Calculated properties

Ta₂Ni₇ in C2/m, (100) surface plane, nonmagnetic calculation; DFT-r2SCAN; WF: 4.49 eV
alpha-lithium boronitride; derived from HSE06, and from the study of self-trapping (r2SCAN, with the carrier's self-interaction removed), with any spin-orbit correction; theoretical bandgap with any SOC correction, minus the depth of the hole polaron level: 3.52 eV
Y₂ZrN₃ in P-3m1, face: (0 0 1); DFT-PBEsol; proportion of the equilibrium crystal habit covered by {001} faces: 0.0 %
(SF₆)₇(AsF₆) in Im-3m; rev-vdW-DF2; crystal density: 2.44 g/cm³; ΔE vs. competing phases: 16 meV/atom; electronic density of states at the Fermi level N(E_F): 0.41 per eV per atom
Ba₃In₂(PO₄)₄ in P2₁/c; DFT-HSE06; magnetic moment: 0.00 μB per atom
BaPd₅As₂ in Immm; RPBE (remark: on (110)); electrochemical double layer capacitance per unit area at the RPBE level: 13.1 μF/cm²; potential of zero charge (RPBE): -1.27 V
Ruddlesden-Popper Ba2SnO4 in I4/mmm; DFT-r2SCAN; electronic dielectric constant: 3.99; frequency of the lowest-lying optic mode at the zone centre: 90 cm⁻¹; maximum zone-center phonon frequency with LO-TO splitting: 662 cm⁻¹
Mn₃Co₄Ge in I4/mmm, (105) surface plane; RPBE; surface energy σ: 2.11 J m⁻²
Mg2FeIr5B2 in P4/mbm; DFT-r2SCAN; crystal density: 14.09 g/cm³; ΔE vs. competing phases: -53 meV/atom; cohesive energy of the solid: 6.09 eV atom⁻¹; electronic density of states at the Fermi level N(E_F): 0.27 per eV per atom
alpha-calcium difluoride; r2SCAN+U, scaled to measurement; photoluminescence (PL) emission energy of divalent manganese from r2SCAN with a Hubbard U correction: 2.41 eV
Sc₃₁CrAg₃₂ in Im-3m; DFT-PBEsol; V/N: 19.2 Å3/atom
diamond cubic elemental silicon, Ir_Si defect; r2SCAN, against HSE06's band edges; donor ionization energy: 0.60 eV; acceptor ionization energy ΔE_A from the valence band edge: 0.95 eV; deepest defect level measured from the nearest band edge: 0.54 eV
CaNi₂As₂ in I4/mmm; DFT-r2SCAN; crystal density: 6.26 g/cm³; ΔE vs. competing phases: -20 meV/atom; cohesive energy of the solid: 4.14 eV atom⁻¹; electronic density of states at the Fermi level N(E_F): 0.46 per eV per atom
monoclinic silver orthovanadate; HSEsol; V/N: 14.3 Å3/atom [experiment: volume = 14.55 Å³/atom (153 K, diffraction)]
KZn2GaTe4 in I-42m; DFT-HSE06; V/N: 33.6 Å3/atom
V₃GaC in Cmcm; DFT-r2SCAN; ΔE_f: -0.49 eV atom⁻¹
Li3V5O10 in P1; r2SCAN+U; V/N: 9.9 Å3/atom
TbZnPO in R-3m; HSE06+D3; ΔE_f: -2.07 eV atom⁻¹
CaB2O4 in Pbcn, compare: structure; RPBE; RPBE equilibrium volume: 12.01 Å3/atom; ΔE_f (RPBE): -2.574 eV atom⁻¹ [experiment: volume = 10.98 Å³/atom (diffraction), formation enthalpy = -2077 kJ/mol (298 K)]
cadmoselite (cadmium(II) selenide), (11-20) surface plane, atoms: as cut; DFT-r2SCAN; IE (semilocal DFT): 5.35 eV; semi-local DFT electron affinity (EA): 4.26 eV [experiment: CdSe (P63mc): ionisation energy = 6.62 eV (photoemission), electron affinity = 4.95 eV (approximate value)]
YAgSe₂ in P2₁2₁2₁; r2SCAN+rVV10; magnetic moment: 0.00 μB per atom
Li₂Mn₂C₁₂O₁₂·2H₂O in P2₁/c; DFT-r2SCAN; ΔE_f: -1.08 eV atom⁻¹
Bi₂TeS₅ in Pmmn; r2SCAN+rVV10; ΔE_f: -0.20 eV atom⁻¹
BaAg₄As₂ in R-3m, (10-14) surface plane, slab: large; DFT-r2SCAN; H₂O adsorption energy using the regularized-restored SCAN (r²SCAN) functional: -0.76 eV; NH₃ adsorption energy using the regularized-restored SCAN (r²SCAN) functional: -0.54 eV; r2SCAN adsorption energy difference (H₂O minus NH₃): -0.217 eV